Experiment gives HfGeO4 (I41/a) a volume of 10.34 Å³/atom (diffraction). We ran PBE on HfGeO4 (Cmmm, orthorhombic) and found that its volume per atom is 11.3 Å^3/atom.